First-principles data

CsVAs2O7 (C2) was studied in DFT-PBEsol, where its maximum atom-resolved spin moment equals 1.754 Bohr magnetons.
UPtGa5 (P4/mmm) was studied in DFT (LDA) (remark: doubtful), where its maximum atom-resolved spin moment equals 0.538 Bohr magnetons. As measured, it has an ordered moment of 0.25 μB (tetragonal, for U).
FrCrS2 (R-3m) (spins parallel) was studied in BLYP+U, where its maximum atom-resolved spin moment equals 3.394 Bohr magnetons.
HfFeCd4 (F-43m) was studied in DFT-HSE06 (remark: not the ground state), where its maximum atom-resolved spin moment equals 3.244 Bohr magnetons.
Sr2Fe2Ti4O13 (strontium iron titanium oxide) (C2/m) was studied in PBE+U, where its maximum atom-resolved spin moment equals 4.260 Bohr magnetons.
CaInVF6 (calcium indium vanadium fluoride) (P312) (uniaxial [0001] strain of +1%) was studied in TASK, where its maximum atom-resolved spin moment equals 1.966 Bohr magnetons.
Ba2NiF6 (I4/mmm) was studied in DFT-HSE06, where its maximum atom-resolved spin moment equals 1.799 Bohr magnetons. Experimentally, Ba2NiF6 (I4/mmm) has an ordered moment of 1.9 μB (tetragonal, for Ni, 4.2 K).
Within DFT-PBEsol, VO2 (Pnma) (remark: doubtful) is found to have a maximum atom-resolved spin moment of 0.756 Bohr magnetons.